Calculated properties

[PBE] SrCaSn₂O₆ [#123]: average volume per atom = 13.7 Å³/atom
[PET-OMAD-S (machine-learned potential)] Hf3ZrTi2N6 [Pm], +0.75% biaxial strain in the (001) plane: average volume per atom = 10.9 Å³/atom
[PBEsol] PbGeC₂ [#115], uniaxial [110] strain of +2%: average volume per atom = 14.9 Å³/atom
[r2SCAN] SiGeAs₂O [#4]: average volume per atom = 21.0 Å³/atom
[PET-OMat-S (machine-learned potential)] Ba₂FeSnO₆ [#65] (remark: doubtful): average volume per atom = 14.0 Å³/atom
[PET-OMat-S (machine-learned potential)] Cr3Fe3GaBi [Pm]: average volume per atom = 14.1 Å³/atom
[PBE] B₄P₃N [#215]: average volume per atom = 10.2 Å³/atom
[PBEsol] zinc blende SiC: average volume per atom = 10.4 Å³/atom [expt.: volume 10.35 Å³/atom (diffraction)]